DFT results

Compound & Space group & System & Method & Remark & Result & lab value \\
\hline
PbZnSn2Se4 & Pmmm & - & r²SCAN+rVV10 & doubtful: it includes the strain energy of another functional's geometry & heat of formation -0.48 eV atom⁻¹ & - \\
orthorhombic Al$_3$PAsSb & C222$_1$ & - & HSE06 & - & volume 24.0 Å^3/atom & - \\
rhombohedral Ta$_2$NbAu$_6$ & R-3m & - & PBEsol & - & polycrystalline longitudinal elastic wave velocity v$_l$ 4.178 km/s; transverse acoustic velocity v$_T$ in polycrystalline form 2.041 km/s; elastic-constant Debye temperature T$_D$ 266.4 K & - \\
Ti4Pt4Pb3Si & Amm2 & - & DD-RSH-CAM & - & computed E$_g$ (direct) 0.789 eV & - \\
trigonal Rb$_2$LiRhBr$_6$ & P-3m1 & uniaxial ε_[11-20] = +3%, ε$_⊥$ = 0 & r²SCAN & - & static dielectric constant 8.2 & - \\
Lu2AlSi2 & Immm & on the lattice of Hf2AlSi2 & HSE06 & - & density of states N(E) averaged over approximately E$_F$ ± 0.2 eV 0.352 states/eV per atom & - \\
orthorhombic hafnium(IV) oxide & Pca2$_1$ & -1% biaxial strain parallel to (100) & HSE06 & - & computed E$_g$ (direct) 6.324 eV & unstrained HfO2 (monoclinic, P21/c): smallest direct gap 5.61 eV (powder, 300 K, diffuse reflectance) \\
FrBaF3 & R3c & - & r²SCAN & - & computed band gap E$_g$ 6.11 eV & - \\
monoclinic Ag$_2$VPO$_6$ & C2/m & +1% biaxial strain parallel to (010) & r²SCAN & - & cell length a 12.46 Å; cell parameter along the b axis 6.221 Å; c 6.396 Å; calculated density 5.276 g/cc; nearest-neighbor distance averaged over all atoms 1.713 Å; smallest first-neighbour distance of vanadium 1.624 Å & Ag2VPO6 (C2/m): a = 12.431, b = 6.298, c = 6.3 Å (single crystal, single-crystal X-ray diffraction, on the paper's own axes) \\
cubic manganese fluorotitanate & Fm-3m & -1% uniaxial deformation along [111] & PBEsol & without LO-TO splitting & highest Γ-point phonon frequency 617 1/cm & - \\
orthorhombic In$_4$AlN$_4$As & Imm2 & - & SevenNet-l3i5 (machine-learned potential) & - & volume 17.0 Å^3/atom & - \\
Pt4Pb & I4/m & - & PBEsol & without LO-TO splitting & highest Γ-point phonon frequency 150 1/cm & - \\
AgCu3O2 & P2 & on the lattice of InCu3O2 & LAK & - & computed E$_g$ (direct) 0.639 eV & - \\
Y2SiGe & Amm2 & - & HSE06 & - & density of states N(E) averaged over approximately E$_F$ ± 0.4 eV 0.408 states/eV per atom; largest normal-mode wavenumber at the simulation cell's Brillouin-zone center 303.6 1/cm; E$_{mix}$ (ref. YSi and YGe, both Cmcm) 7.287 meV per atom & - \\
W3Ge & P4/mmm & - & r²SCAN & - & calculated density 16.73 g/cc; nearest-neighbor distance averaged over all atoms 2.722 Å; cell length a 4.356 Å; c 3.264 Å; average distance from the W site to its 12 nearest neighbors 2.841 Å & - \\
tetragonal FeCuN & P4/nmm & at a pressure of 4 GPa & r²SCAN & - & density of states N(E) averaged over approximately E$_F$ ± 0.2 eV 0.468 states/eV per atom; near-E$_F$ spin polarization -6.52 %; largest single-site spin moment (m$_{max}$) 3.127 μB & - \\
tetragonal TiPt$_5$P & P4/mmm & - & MACE-MPA-0 (machine-learned potential) & without LO-TO splitting & highest Γ-point phonon frequency 314 1/cm & - \\
LiCu2VSeS3 & Cm & - & mBJ & - & hole effective mass m$_h$* harmonically averaged over directions 0.996 m_e & - \\
trigonal SnGeSiO$_6$ & P312 & - & r²SCAN & - & conduction-band effective mass 0.28 m_e & - \\
AlB2-type yttrium diboride & - & - & LDA & - & volume 11.6 Å^3/atom & volume 12.12 Å³/atom (diffraction) \\
trigonal TiPt$_2$Se$_6$ & P-3m1 & at a pressure of 4 GPa & r²SCAN+D3(BJ) & without LO-TO splitting & highest Γ-point phonon frequency 309 1/cm & - \\
trigonal Ca$_2$ZnO$_3$ & P-3m1 & - & MACE-MPA-0 (machine-learned potential) & - & volume 12.7 Å^3/atom & - \\
VRuNi & P-6m2 & - & PET-OMat-S (machine-learned potential) & - & polycrystalline shear modulus in the Voigt-Reuss-Hill approximation 78.74 GPa; aggregate Young's modulus Y (VRH) 211.8 GPa; elastic constant C$_{11}$ 366.9 GPa; elastic constant C$_{12}$ 145.8 GPa; elastic constant C$_{13}$ 166.0 GPa; elastic constant C$_{33}$ 362.0 GPa & - \\
hexagonal BaAu$_3$B$_2$ & P6/mmm & - & LDA & - & density of states N(E) averaged over approximately E$_F$ ± 0.2 eV 0.383 states/eV per atom & - \\